Computed values

Compound; Symmetry; Case; Theory; Result; expt.
Cu2Mg Laves phase; -; external pressure of 5 GPa; LAK; electronic DOS in a window of about ±0.2 eV centered on the Fermi energy 0.408 states/eV per atom; -
tetragonal MgCr2O4 (magnesium chromite); I4_1/amd; -; DFT (PBEsol); volume 10.2 Å³/atom; volume 10.31 Å³/atom (diffraction)